DFT results

## La4Po3Te [Pm-3m, cubic]
r2SCAN results
V/N: 36.1 A^3/atom

## Ti7Rh [Immm, orthorhombic]
MACE-MPA-0 (machine-learned potential) results
V/N: 16.5 A^3/atom

## Cd3NiAu2 [P4/mmm, tetragonal]
PBEsol results
V/N: 17.0 A^3/atom

## A15 Nb3Sn
LDA results
V/N: 17.7 A^3/atom
expt.: volume 18.64 Å³/atom (diffraction)

## ordered Ta0.5Nb2.5GaN [Amm2, orthorhombic]
PBEsol results
V/N: 14.2 A^3/atom

## MgHg2S3 [Cmc21, orthorhombic]
LDA results
V/N: 23.8 A^3/atom

## Pd8Au3 [C2/m, monoclinic]
PBEsol results
V/N: 15.2 A^3/atom

## SnGe4C [I-4m2, tetragonal]
r2SCAN results
V/N: 20.6 A^3/atom

## MnCoGe [Pnma, orthorhombic]
PET-OMat-S (machine-learned potential) results
V/N: 12.9 A^3/atom

## YScAl2 [P4/mmm]
vdW-DF-cx results
V/N: 21.0 A^3/atom

## In4Se3S [Pm]
PET-MAD-S 1.6+D3(BJ) (machine-learned potential) results
V/N: 28.6 A^3/atom

## Zr2WGe2 [P4/mbm, tetragonal]
PBEsol results
V/N: 17.4 A^3/atom

## Sc3RuPt2 [P4/mmm, tetragonal]
r2SCAN+SOC results
V/N: 17.1 A^3/atom

## ZnSiO3 [Pnma, orthorhombic]
MACE-MPA-0 (machine-learned potential) results
V/N: 8.6 A^3/atom
expt.: ZnSiO3 (C2/c): volume 11.05 Å³/atom (diffraction)

## ordered CsRhSe1.5S0.5 [Cm, monoclinic]
HSE06 results
V/N: 24.5 A^3/atom

## GaP [P42/mnm, tetragonal]
LDA results
V/N: 21.0 A^3/atom
expt.: GaP (F-43m): volume 20.24 Å³/atom (diffraction)

## Rh3Co3Ru2 [P2/m, monoclinic]
PBEsol results
V/N: 12.3 A^3/atom

## Pd6HfGe4 [P-6m2, hexagonal]
PBEsol results
V/N: 15.6 A^3/atom

## AgInTeSe [I212121, orthorhombic]
PBEsol results
V/N: 30.1 A^3/atom

## TaW5Pt2 [P-4m2, tetragonal]
r2SCAN results
V/N: 16.0 A^3/atom

## BaSrAgB2S6 [Cm, monoclinic]
r2SCAN+D3(BJ) results
V/N: 22.0 A^3/atom

## MgMnGe [P4/nmm, tetragonal]
MACE-MPA-0 (machine-learned potential) results
V/N: 16.7 A^3/atom
expt.: volume 17.14 Å³/atom (diffraction)

## ordered SnCd0.25Hg0.75Se2 [R3m, rhombohedral]
rev-vdW-DF2 results
V/N: 30.6 A^3/atom

## LaPt4 [I4/mmm, tetragonal]
MS-B86bl results
V/N: 18.7 A^3/atom